Calculated properties

compound  symmetry  method  result  measured
Magnéli phase V5O9  P-1  revTPSS  unit-cell parameter a 5.489 Å; unit-cell edge length b 7.021 Å; lattice parameter c 8.370 Å; interaxial angle alpha 69.19 degrees; β 75.04 degrees; γ 70.49 degrees  a = 5.47 Å (four-circle X-ray diffraction, on the paper's own axes)
CsCl-type TmCd  -  revPBE+D3  unit-cell parameter a 3.636 Å  a = 3.663 Å (CsCl type, 298 K)